Calculated properties

crystal & space group & case & theory & V/N [Å^3/atom] & measured \\
\hline
antifluorite Mg2Sn & Fm-3m & at 2 GPa & MACE-MPA-0 (machine-learned potential) & 24.9 & Mg2Sn (Fm-3m) at ambient pressure: volume = 25.73 Å³/atom (diffraction) \\
rutile ZnF$_2$ & - & +3% biaxial strain parallel to (001) & PET-OMAD-S (machine-learned potential) & 12.0 & unstrained ZnF2 (P42/mnm): volume = 11.55 Å³/atom (diffraction) \\
Pb & #141 & - & PW91 & 32.9 & Pb (Fm-3m): volume = 30.32 Å³/atom (diffraction) \\
rock-salt SrS & #225 & +0.75% biaxial strain parallel to (001) & SevenNet-0 (machine-learned potential) & 28.2 & unstrained SrS (Fm-3m): volume = 27.14 Å³/atom (diffraction) \\
B1 NbC & - & -1.2% uniaxial strain parallel to [110] & MEAM (force field) & 11.8 & unstrained NbC (Fm-3m): volume = 11.16 Å³/atom (diffraction) \\
hcp Mg & - & under 6 GPa & RPBE & 20.7 & Mg (P63/mmc) at ambient pressure: volume = 23.24 Å³/atom (diffraction) \\
rock-salt MgSe & #225 & +3% uniaxial strain parallel to [110] & RPBE+D3+SOC & 20.9 & - \\
delta-HAlO$_2$ & #31 & - & GGA-PBEsol & 7.0 & volume = 7.05 Å³/atom (diffraction) \\
rock-salt MgO & - & -1.2% biaxial strain parallel to (111) & LAK & 9.1 & unstrained MgO (Fm-3m): volume = 9.44 Å³/atom (diffraction) \\
RbLaO$_2$ & #166 & - & WC & 19.2 & volume = 19.82 Å³/atom (diffraction) \\
marcasite FeS$_2$ & - & - & LDA & 12.8 & volume = 13.61 Å³/atom (diffraction) \\
CaCN$_2$ & #166 & under 4 GPa & GGA-PBE & 14.1 & CaCN2 (R-3m) at ambient pressure: volume = 14.54 Å³/atom (diffraction) \\
HfMoCP & #156 & - & PET-OMAD-S (machine-learned potential) & 13.4 & - \\
L12 ScGa$_3$ & #221 & - & LDA & 16.0 & volume = 17.17 Å³/atom (diffraction) \\
Li$_2$CN$_2$ & #139 & - & r²SCAN & 11.6 & volume = 11.78 Å³/atom (diffraction) \\
ordered Ga$_{0.5}$Al$_{0.5}$P & #115 & - & PET-MAD-S 1.6 (machine-learned potential) & 20.4 & - \\
AuIn$_2$ & #225 & under 4 GPa & r²SCAN & 22.4 & AuIn2 (Fm-3m) at ambient pressure: volume = 22.91 Å³/atom (diffraction) \\
CsCl-type PdCu & - & -1.2% biaxial strain parallel to (001) & GGA-PBEsol & 13.0 & unstrained PdCu (Pm-3m): volume = 13.34 Å³/atom (diffraction) \\
bcc Bi & - & - & GGA-PBEsol & 30.2 & Bi (R-3m): volume = 35.38 Å³/atom (diffraction) \\
fluorite-type PbF$_2$ & - & under 10 GPa & GGA-PBE & 15.9 & PbF2 (Fm-3m) at ambient pressure: volume = 17.38 Å³/atom (diffraction) \\
Na$_2$Te & #225 & -0.8% biaxial strain parallel to (001) & PET-OMat-S (machine-learned potential) & 32.6 & unstrained Na2Te (Fm-3m): volume = 32.60 Å³/atom (diffraction) \\
cubic diamond (C) & - & - & GFN1-xTB (tight binding) & 5.6 & volume = 5.67 Å³/atom (293 K, diffraction) \\
IrAl3 & P63/mmc & -1.5% biaxial strain in the (0001) plane & GGA-PBEsol & 14.9 & - \\
zinc-blende ZnS & #216 & under 5 GPa & Stillinger-Weber (force field) & 18.9 & ZnS (F-43m) at ambient pressure: volume = 20.51 Å³/atom (diffraction) \\